When fluorite-type platinum dialuminide in Fm-3m, No. 225 (+2% biaxial strain in the (001) plane) is calculated with RPBE, the volume is 18.3 Å³/atom. In experiments on unstrained PtAl2 (Fm-3m), the volume is 17.20 Å³/atom (diffraction).

We ran PBEsol on Hf2TiC2O in I4/mmm and found that its volume is 11.5 Å³/atom.

When La5Pb3 in P6_3/mcm, No. 193 is calculated with PBE+D3(BJ), the volume is 34.5 Å³/atom.

We ran PBEsol on BaPtP in P2_13, No. 198 (+3% uniaxial strain along [111]) and found that its density of states within about 0.4 eV of the Fermi level is 0.409 states/eV per atom, its energy relative to the unstrained cell is 6.527 meV/atom and its uniaxial stress, positive in tension is 3.093 GPa.

We ran r2SCAN on galaxite (manganese aluminate) (-0.8% biaxial strain in the (001) plane) and found that its density is 4.210 g/cm³, its mean distance to the nearest neighbour is 1.926 Å, its shortest distance from Al to its first shell of neighbours is 1.914 Å, its longest distance from Al to its first shell of neighbours is 1.929 Å and its strain normal to the (001) plane is 0.966 %. In the lab, unstrained MnAl2O4 (galaxite, Fd-3m) shows a density of 4.04 g/cm³ (natural mineral).

When TaWSSe3 in P3m1 is calculated with r2SCAN (remark: doubtful: it includes the strain energy of another functional's geometry), the formation energy is -0.80 eV/atom.

When Sn4S3Se4Te in P3m1, No. 156 (on the lattice of W4S3Se4Te) is calculated with rev-vdW-DF2, the computed band gap is 0.00 eV.

When FePtNi in P3m1, No. 156 (-1% biaxial strain in the (0001) plane) is calculated with MACE-MPA-0 (machine-learned potential), the volume is 13.1 Å³/atom.

We ran PBE on FeCu3Al2 in Pnma, No. 62 and found that its volume is 12.8 Å³/atom.

We ran PBE on 3C-silicon carbide in F-43m, No. 216 (at 2.5 GPa) and found that its mean electronic relative permittivity is 6.924, its long-wavelength refractive index (mean over directions) is 2.631 and its birefringence (extraordinary less ordinary index) is 0.000. In the lab, SiC (3C, F-43m) at ambient pressure shows an electronic permittivity of 6.52 (300 K) and a refractive index of 2.639 (at 633 nm, 300 K, electro-optic coefficient measurement). In the lab, SiC (phase not stated) at ambient pressure shows a size of the birefringence of 0.043 (single crystal, at 589 nm).

We ran PBE on Al3P2As in P3m1, No. 156 and found that its hole mass (harmonic mean over directions) is 0.308 m_e.

We ran LDA on MoAsF in R3m, No. 160 (+1.5% uniaxial strain along [1-100]) and found that its volume is 15.4 Å³/atom.

We ran PBE0@PBE on InAlGa2P4 in Cm, No. 8 and found that its computed band gap is 2.63 eV.

When Ti2TaVS8 in Cmm2, No. 35 is calculated with PBE, the net magnetic moment is 0.12 μB/atom.

When ordered Sn0.5Ge0.1Si0.4 in R3m, No. 160 (-1% biaxial strain in the (11-20) plane) is calculated with PET-MAD-S 1.6 (machine-learned potential), the volume is 27.1 Å³/atom.

When Sc4YN5 in R-3m, No. 166 is calculated with r2SCAN (remark: doubtful: it includes the strain energy of another functional's geometry), the formation energy is -2.14 eV/atom.

When CsInOS in Pmm2, No. 25 is calculated with HSE06@PBE, the computed band gap is 1.21 eV.

When antifluorite lithium telluride (+1.5% uniaxial strain along [001]) is calculated with PBEsol+D3(BJ) (remark: without LO-TO splitting), the highest zone-center phonon frequency is 353 cm-1.

We ran PBEsol on Pt2InP in Pmn2_1, No. 31 (+2% uniaxial strain along [001], other dimensions held) and found that its mean distance to the nearest neighbour is 2.477 Å, its shortest distance from P to its first shell of neighbours is 2.382 Å and its longest distance from P to its first shell of neighbours is 2.692 Å.

We ran PBEsol on Ba2AgSb in Fm-3m, No. 225 (-1.5% biaxial strain in the (001) plane) and found that its lowest optical phonon at the zone centre (negative if imaginary) is 58.24 cm⁻¹.

We ran PET-OMAD-S (machine-learned potential) on ZrTiSi2 in Cmmm and found that its formation energy is -0.59 eV/atom.

We ran PBE on CsPd2F5 in Imma and found that its lattice constant a is 6.376 Å, its lattice constant b is 8.097 Å, its lattice constant c is 11.38 Å, its density is 4.982 g/cm³, its mean distance to the nearest neighbour is 2.198 Å and its shortest distance from Cs to its first shell of neighbours is 3.103 Å. Experiment gives it a = 6.473, b = 7.853, c = 10.718 Å (diffraction, on the paper's own axes).

When CoPtPdMn in Pmmm, No. 47 (-1.6% uniaxial strain along [010]) is calculated with MACE-MPA-0 (machine-learned potential), the energy relative to the unstrained cell is 1.687 meV/atom and the uniaxial stress, positive in tension is -2.340 GPa.

We ran MACE-MPA-0 (machine-learned potential) on indium monoselenide (InSe) in Pnnm, No. 58 (remark: doubtful: it relaxed to a cell whose proportions differ from the given one's by over 8%) and found that its lowest optical phonon at the zone centre (negative if imaginary) is 33.19 cm⁻¹.